Computed values

* KNa3O2 (space group P-4m2): DFT-PBEsol (remark: doubtful) hole mass (harmonic mean over directions) 4.240 m_e
* RuZnGaAl (space group F-43m): MACE-MPA-0 (machine-learned potential) lowest optical phonon at the zone centre (negative if imaginary) 65.26 cm⁻¹
* Ti3Cu4 (space group I4/mmm), biaxial ε∥ = +2%, (001) plane: DFT-PBEsol density of states within about 0.2 eV of the Fermi level 0.543 states/eV per atom, spin polarisation near the Fermi level 4.52 %, largest spin moment on one atom 0.228 μB, energy relative to the unstrained cell 7.358 meV/atom, mean in-plane stress, positive in tension 4.391 GPa; vs lab value: unstrained Ti3Cu4 (I4/mmm): ordered moment 0.17 μB (single crystal, for Ti, 5 K, single-crystal neutron diffraction)
* KCaYF6 (space group P-6): DFT-PBEsol density 3.994 g/cm³, mean distance to the nearest neighbour 2.330 Å, lattice constant a 6.255 Å, lattice constant c 3.461 Å, mean distance from the K site to its 6 nearest neighbours 2.651 Å
* Cr4Zn (space group I4/m): vdW-DF3-opt1 density of states within about 0.2 eV of the Fermi level 0.854 states/eV per atom
* InCdBiBr4Cl2 (space group C2): r2SCAN+SOC volume 34.7 Å³ per atom
* CoNiTe2O2 (space group P4mm): DFT-PBEsol (remark: without LO-TO splitting) highest zone-center phonon 583 cm⁻¹
* LaFeAl4Ge2 (space group R-3m): DFT-r2SCAN (remark: without LO-TO splitting) highest zone-center phonon 336 cm⁻¹